{"formula": "AlC2Ti3", "sg": "P63/mmc, No. 194", "measured": "linear thermal expansion coefficient = 9 10⁻⁶/K (polycrystal, 298 to 1473 K)", "xc": "r2SCAN, quasi-harmonic to first order", "r²SCAN orientation-averaged coefficient of linear thermal expansion at 300 K [ppm/°C]": 6.49, "mean linear CTE (300–1000 K, r2SCAN) [ppm/°C]": 7.8, "average Grüneisen parameter at 300 K (r2SCAN)": 1.30, "αV BT (300 K, r²SCAN) [MPa/K]": 3.17}
{"formula": "BaMgO8Si2Sr2", "sg": "P-3m1, No. 164", "xc": "r2SCAN, quasi-harmonic to first order", "r²SCAN orientation-averaged coefficient of linear thermal expansion at 300 K [ppm/°C]": 12.5, "mean linear CTE (300–1000 K, r2SCAN) [ppm/°C]": 13.8, "average Grüneisen parameter at 300 K (r2SCAN)": 1.73, "αV BT (300 K, r²SCAN) [MPa/K]": 3.99}
{"formula": "AsNb3Te3", "sg": "P63/m, No. 176", "xc": "r2SCAN, quasi-harmonic to first order", "r²SCAN orientation-averaged coefficient of linear thermal expansion at 300 K [ppm/°C]": 10.3, "mean linear CTE (300–1000 K, r2SCAN) [ppm/°C]": 10.9, "average Grüneisen parameter at 300 K (r2SCAN)": 1.30, "αV BT (300 K, r²SCAN) [MPa/K]": 2.11}
{"formula": "Cd3BeSe4", "sg": "I-42m", "xc": "r2SCAN, quasi-harmonic to first order", "r²SCAN orientation-averaged coefficient of linear thermal expansion at 300 K [ppm/°C]": 6.7, "mean linear CTE (300–1000 K, r2SCAN) [ppm/°C]": 7.4, "average Grüneisen parameter at 300 K (r2SCAN)": 0.75, "αV BT (300 K, r²SCAN) [MPa/K]": 1.14}
{"formula": "MnNbPd6", "sg": "P4/mmm, No. 123", "xc": "r2SCAN, quasi-harmonic to first order", "r²SCAN orientation-averaged coefficient of linear thermal expansion at 300 K [ppm/°C]": 11.56, "mean linear CTE (300–1000 K, r2SCAN) [ppm/°C]": 11.9, "average Grüneisen parameter at 300 K (r2SCAN)": 2.30, "αV BT (300 K, r²SCAN) [MPa/K]": 6.07}
{"formula": "C2Ga2Mo3Ta", "sg": "P3m1, No. 156", "xc": "r2SCAN, quasi-harmonic to first order", "r²SCAN orientation-averaged coefficient of linear thermal expansion at 300 K [ppm/°C]": 7.7, "mean linear CTE (300–1000 K, r2SCAN) [ppm/°C]": 8.52, "average Grüneisen parameter at 300 K (r2SCAN)": 1.74, "αV BT (300 K, r²SCAN) [MPa/K]": 4.56}
{"formula": "Ir2PdSc4", "sg": "I4/mmm, No. 139", "xc": "r2SCAN, quasi-harmonic to first order", "r²SCAN orientation-averaged coefficient of linear thermal expansion at 300 K [ppm/°C]": 8.3, "mean linear CTE (300–1000 K, r2SCAN) [ppm/°C]": 8.6, "average Grüneisen parameter at 300 K (r2SCAN)": 1.21, "αV BT (300 K, r²SCAN) [MPa/K]": 2.60}
{"formula": "As2CaO6", "sg": "P-31m, No. 162", "xc": "r2SCAN, quasi-harmonic to first order", "r²SCAN orientation-averaged coefficient of linear thermal expansion at 300 K [ppm/°C]": 6.04, "mean linear CTE (300–1000 K, r2SCAN) [ppm/°C]": 7.6, "average Grüneisen parameter at 300 K (r2SCAN)": 0.86, "αV BT (300 K, r²SCAN) [MPa/K]": 2.13}